Computed values

According to DFT-r2SCAN, Pr2MoO6 (I41/acd) has an atomic volume of 14.6 Å3/atom. Experiment gives Pr2MoO6 (I-4c2) a volume of 14.28 Å³/atom (295 K, diffraction).
According to DFT-r2SCAN, Y2CoRhAl4 (No. 38) has an average Bader charge of Y of 1.62 e, an average Bader charge of Co of -3.33 e, an average Bader charge of Rh of -3.60 e and an average Bader charge of Al of 0.92 e.
According to r2SCAN + spin-orbit coupling, C11H12F2O4 (No. 5) has a magnitude of the valence-band spin splitting of 0.00 meV and a spin-splitting energy ΔE (CB) of 0.00 meV.
According to DFT-r2SCAN, La4Au2N (I4/mmm) has a L* of 78, a CIELAB a* of 1, a b* value of 9 and a C*ab of 9.